tetragonal BrCd₂ClF₄Rb₂ (space group #107), at 2 GPa / PBEsol / calculated minimum direct energy gap: 2.634 eV
tetragonal As₂BiCsZn₄ (space group #123), at 2 GPa / r2SCAN / lowest zone-centre optic mode frequency (negative when imaginary): -45.28 cm-1
rhombohedral BiInO₆SbY (space group #146), at 2 GPa / r2SCAN / lattice parameter a: 5.973 angstrom / c-axis lattice parameter: 14.93 angstrom / ρ_calc: 6.810 g/cm^3 / mean nearest-neighbour distance: 2.111 angstrom / mean Y-site bond distance (CN = 6): 2.264 angstrom
orthorhombic Hf₃O₈Pb (space group #71), -3% biaxial strain in the (001) plane / optB86b-vdW / calculated minimum direct energy gap: 1.939 eV
rhombohedral NaRhTe₂ (space group #166) / LAK / V/N: 26.6 Å³ per atom
TiAg5 (space group P-62m) / PET-OMAD-S (machine-learned potential) / elastic constant C44: 34.79 GPa / isotropic Poisson ratio (VRH): 0.339 / polycrystalline longitudinal sound velocity: 4.277 km s⁻¹ / transverse acoustic velocity vT in polycrystalline form: 2.110 km s⁻¹ / elastic-constant Debye temperature TD: 277.2 K
orthorhombic AlGaMn₄ (space group #65), -3.6% biaxial strain in the (001) plane, other dimensions held / PBEsol (remark: without LO-TO splitting) / highest optical phonon frequency at Γ: 429 cm-1
HfSnSe2Te2 (space group C2/m), +1% biaxial strain in the (100) plane / HSE06+D3(BJ) / calculated band gap: 0.00 eV
tetragonal Mo₂RuTi (space group #139) / PBEsol / V/N: 14.8 Å³ per atom
SnGe4C (space group P3m1) / GAM / formation energy from the elements: 0.60 eV atom⁻¹
TaHfMoRh (space group P4mm) / r2SCAN / V/N: 16.9 Å³ per atom
Mn4Fe2AlPb (space group I4/mmm) / r2SCAN (remark: doubtful) / K0: 86 GPa
tetragonal InPd₂Pt (space group #123) / optB88-vdW / D(E) averaged from about 0.2 eV below to about 0.2 eV above EF: 0.822 states/eV per atom / mean magnitude of the group velocity on the Fermi surface: 3.535 10⁵ m/s
tetragonal IrMgZn₂ (space group #119) / r2SCAN / calculated band gap: 0.00 eV
cubic mercury(II) telluride (space group #216) / SOGGA (remark: without LO-TO splitting) / highest optical phonon frequency at Γ: 113 cm-1 [measured: HgTe (zinc blende, F-43m): highest zone-centre phonon = 116 cm⁻¹ (film, 1.5 K, resonant Raman scattering)]
tetragonal Si₂TiZr₂ (space group #127) / LDA / V/N: 16.9 Å³ per atom
trigonal Al₂GaP₃ (space group #156), -0.8% uniaxial strain along [0001] / AM05 / strain energy per atom: 0.628 meV/atom / applied uniaxial stress (σ > 0 for tension): -1.203 GPa
tetragonal CuHf (space group #129) / MACE-MPA-0 (machine-learned potential) / elastic constant C44: 63.67 GPa / isotropic Poisson ratio (VRH): 0.312 / polycrystalline longitudinal sound velocity: 4.180 km s⁻¹ / transverse acoustic velocity vT in polycrystalline form: 2.185 km s⁻¹ / elastic-constant Debye temperature TD: 283.9 K
orthorhombic Au₅Ni (space group #65) / SevenNet-l3i5 (machine-learned potential) / V/N: 17.1 Å³ per atom
monoclinic BiCs₂Li₂Rb₂Sb (space group #6) / PBEsol / calculated band gap: 0.70 eV
cubic AuCuSn (space group #216) / r2SCAN / calculated band gap: 0.00 eV
TaRh2Ga (space group I4/mmm) / PBEsol / D(E) averaged from about 0.2 eV below to about 0.2 eV above EF: 0.380 states/eV per atom / mean magnitude of the group velocity on the Fermi surface: 3.425 10⁵ m/s / modulus of rigidity (Hill average): 80.75 GPa / E_Hill: 218.3 GPa / elastic constant C11: 297.2 GPa / elastic constant C12: 228.8 GPa
tetragonal Al₂AsSb (space group #115), -1.2% biaxial strain in the (001) plane / rSCAN / calculated band gap: 1.04 eV
rhombohedral Br₆In₂Ra (space group #146) / rVV10 / V/N: 38.6 Å³ per atom
Rb2K2SrCa3Sb4 (space group Fmm2) / PBEsol / formation energy from the elements: -0.79 eV atom⁻¹
orthorhombic Ge₆Ta₂Zr (space group #21) / PBEsol / elastic-constant Debye temperature TD: 435.0 K
HfTiGe2C4 (space group P3m1), on the lattice of HfTiSi2C4 / HSE06 / calculated band gap: 1.95 eV
rhombohedral Ba₃OS₄Sn (space group #160) / MACE-MPA-0 (machine-learned potential) / lowest zone-centre optic mode frequency (negative when imaginary): 45.46 cm-1
trigonal dititanium nitride (space group #164) / GFN1-xTB (tight binding) / V/N: 12.1 Å³ per atom [measured: Ti2N (I41/amd): volume = 12.58 Å³/atom (diffraction)]
cubic C₃GeSi₄ (space group #215), +1.6% biaxial strain in the (001) plane / optB88-vdW / lowest zone-centre optic mode frequency (negative when imaginary): 216.2 cm-1
Hf2Ru6B (space group Fm-3m) / PBEsol / formation energy from the elements: -0.37 eV atom⁻¹
cubic InMgScY (space group #216) / WC / D(E) averaged from about 0.2 eV below to about 0.2 eV above EF: 0.805 states/eV per atom / mean magnitude of the group velocity on the Fermi surface: 2.578 10⁵ m/s